orthorhombic La2Os2Ir3B4 [Fmmm] was studied in PBE, where its enthalpy of formation equals -0.59 eV/atom.
Within r2SCAN, triclinic TlGaSn2Se6 [P1] is found to have an enthalpy of formation of -0.52 eV/atom.
Within HSE06+D3, rhombohedral KCuGa2Ge2 [R-3m] is found to have a ρ of 5.01 g/cc.
As measured, LaI3 (Cmcm) has a density of 5.63 g/cm³ and a cohesive energy of 3.67 eV per atom (heats of formation). LaI3 [R-3] was studied in r²SCAN+rVV10, where its ρ equals 4.55 g/cc and its cohesive energy equals 3.85 eV/atom.
Within HSEsol, hexagonal TlTaSe3 [P63mc] is found to have a ρ of 7.77 g/cc.
Within r2SCAN, LaNi2AsN [Cmcm] is found to have a ρ of 7.87 g/cc, a cohesive energy of 5.01 eV/atom and a density of states at the Fermi energy of 0.70 per eV per atom.
Experiment gives MgF2 (P42/mnm) a volume of 10.87 Å³/atom (diffraction). MgF2 [P42/mmc] was studied in PBE, where its volume equals 38.5 Å³ per atom.
Within a learned potential, on a structure that the potential relaxed and DFT didn't, CsCuBF6 [P21/m] is found to have a volume after relaxation with a machine-learning interatomic potential instead of DFT of 15.93 Å³ per atom, a MLFF formation energy E_form of the MLFF-optimised structure without DFT re-optimisation of -2.759 eV/atom and a MLP-predicted formation energy with respect to competing phases for a structure relaxed by the MLP only, without DFT of 49 meV/atom.
Within HSE06 with spin-orbit coupling, cubic Pb2La2O7 [Fd-3m] is found to have a HSE06 direct–fundamental gap difference including SOC of 0.00 eV and a SOC-induced band gap narrowing (HSE06) of 0.04 eV.
Within r2SCAN, monoclinic Nb2O3 [C2/c] is found to have a total magnetic moment per atom of 0.00 μ_B/atom.
Within r2SCAN, trigonal CaAu8 [P-31m] is found to have a ρ of 16.27 g/cc, a cohesive energy of 3.50 eV/atom and a density of states at the Fermi energy of 0.29 per eV per atom.
MnCrF6 [P21/c] was studied in r²SCAN+U, where its volume equals 12.1 Å³ per atom.
Within the Bethe-Salpeter equation (on r²SCAN's bands), monoclinic ThP2O7 [P21/m] is found to have a Bethe-Salpeter binding energy Eb of the first singlet exciton of 1.845 eV, an energy offset ΔE of the lowest optically bright exciton from the lowest singlet state of 285 meV, a total oscillator strength of the lowest bright exciton of 0.13 per nm³, a lowest bright exciton oscillator strength for optimally polarised light of 0.4 per nm³ and an exciton singlet–triplet splitting of 5.4 meV.
Within r²SCAN+rVV10, orthorhombic CsCoCrSe3 [Cmcm] is found to have a total magnetic moment per atom of 0.00 μ_B/atom.
Within r2SCAN, tetragonal KZn2PS [I4mm] is found to have a ρ of 3.56 g/cc and an energy relative to the most stable decomposition products of 10 meV/atom.
Within r²SCAN+U, LiCrVO3 [C2] is found to have a volume of 9.2 Å³ per atom.
Measurements on ScS (Fm-3m) find a formation enthalpy of -413 kJ/mol, or -2.14 eV/atom (powder, 298 K, mass-loss Knudsen effusion). Within r2SCAN, rock salt ScS is found to have an enthalpy of formation of -2.11 eV/atom.
orthorhombic Ca2Pd4GeSb [Pmn21] was studied in PBEsol, where its total magnetic moment per atom equals 0.00 μ_B/atom.
cubic AcAuSn [F-43m] was studied in r2SCAN, where its total magnetic moment per atom equals 0.00 μ_B/atom.
Within PBE, tetragonal LaCo2Sb2 [P4/nmm] is found to have a ρ of 8.26 g/cc, an energy relative to the most stable decomposition products of 41 meV/atom, a cohesive energy of 4.46 eV/atom and a density of states at the Fermi energy of 0.68 per eV per atom.
C15 GdNi2 was studied in r2SCAN, where its G-modulus equals 49 GPa and its E-modulus equals 129 GPa.
Within r²SCAN with spin-orbit coupling in second variation, orthorhombic TaCoP [Pnma] is found to have a r2SCAN orbital moment on the atom with the largest magnetic moment of 0.044 Bohr magnetons.
Within r2SCAN, Tl2Cd3(CN2)4 [C2/m] is found to have a volume of 15.9 Å³ per atom.
Within HSE06, orthorhombic NbPS [Immm] is found to have an enthalpy of formation of -0.97 eV/atom.